Simulation summary

We ran QSGW with the vertex on CdIn2S4 (space group Fd-3m) (on the r2SCAN structure) and found that its calculated bandgap is 2.54 eV. Measurements on it find a band gap of 2.3 eV (spinel).

We ran r2SCANh on tenorite (CuO) (remark: it relaxed far from the starting structure) and found that its formation enthalpy is -0.82 eV per atom. Experimentally, it has a formation enthalpy of -0.8152 eV/atom (tenorite, 298 K).

When xenotime O4PTb is calculated with r2SCAN meta-GGA, the bulk modulus B is 154 GPa.

When orthorhombic Cu2S4SiZn (space group Pmn2_1, orthorhombic) is calculated with r2SCAN+D4, the cell length a is 7.279 Å, the b-axis length is 6.383 Å and the lattice constant c is 6.093 Å. In experiments on it, a = 7.437, b = 6.4, c = 6.139 Å (single crystal, 296 K, single-crystal X-ray diffraction, on the paper's own axes).

When hexagonal lutetium cobalt boride LuCo3B2 (space group P6/mmm, hexagonal) is calculated with vdW-DF2, the magnetic moment is 0.00 μB/atom.

We ran HSE06, corrected for spin-orbit coupling on orthorhombic cesium yttrium mercury selenide CsYHgSe3 (space group Cmcm, orthorhombic) and found that its formation enthalpy is -1.43 eV per atom.

When wurtzite CdS is calculated with r2SCAN meta-GGA (remark: without LO-TO splitting), the maximum zone-center phonon frequency (no LO-TO splitting) is 295 cm-1. When CdS (F-43m) is measured, the highest zone-centre phonon is 246 cm⁻¹ (film, 4.1 nm, 100 K, in situ resonant Raman).

We ran revTPSS on WAl4 (space group Cm) and found that its formation enthalpy is -0.13 eV per atom.

We ran RPA on cubic Ni-Ti-Sn compound Ni2TiSn (space group Fm-3m, cubic) (r²SCAN-relaxed geometry) and found that its E_coh is 4.57 eV per atom.

When AlB2-type HfB2 (space group P6/mmm) is calculated with r2SCAN-L, the atomic volume is 9.9 Å³/atom. As measured, HfB2 (P6/mmm) has a volume of 9.90 Å³/atom (diffraction).

When monoclinic vanadium oxide V6O13 (space group C2/m, monoclinic) is calculated with HSEsol, the atomic volume is 11.1 Å³/atom. When it is measured, the volume is 11.49 Å³/atom (diffraction).

We ran HSE06+D3 on hexagonal Ce-Al compound Ce3Al (space group P6_3/mmc, hexagonal) and found that its cell length a is 6.931 Å and its lattice constant c is 5.294 Å. When it is measured, a = 7.04, c = 5.451 Å (α, hexagonal).

We ran HSE06 hybrid DFT on orthorhombic barium yttrium indium selenide Ba2YInSe5 (space group Cmc2_1, orthorhombic) and found that its formation enthalpy is -1.86 eV per atom.

We ran PBEsol-1/2 on rock-salt KBr (space group Fm-3m) (on the r2SCAN+rVV10 structure) and found that its calculated lowest direct bandgap is 6.79 eV. When it is measured, the band gap is 7.4 eV.

We ran AM05 on orthorhombic BaO8SeV2 (space group Pnma, orthorhombic) and found that its atomic volume is 14.4 Å³/atom. When BaO8SeV2 (Pnma) is measured, the volume is 14.02 Å³/atom (296 K, diffraction).

We ran optB88-vdW on filled skutterudite Fe4P12Pr and found that its atomic volume is 14.3 Å³/atom. Experiment gives Fe4P12Pr (Im-3) a volume of 14.03 Å³/atom (diffraction).